First-principles data

CuIn5Te8 in C2 | HSE06 | calculated minimum direct band gap 0.97 eV | calculated E_gap with SO coupling 0.78 eV | calculated Eg^dir (with SOC) 0.78 eV [experiment: CuIn5Te8 (alloy, I-42m): band gap = 0.94 eV (UV-vis absorption)]
Ra3Ti3O8 in P-1 | HSE06 | calculated minimum direct band gap 0.82 eV
Ba2YIrO6 in Fm-3m | HSE06 | calculated minimum direct band gap 1.25 eV
NbN2F5 in Imm2 | r2SCAN+rVV10 | calculated minimum direct band gap 5.76 eV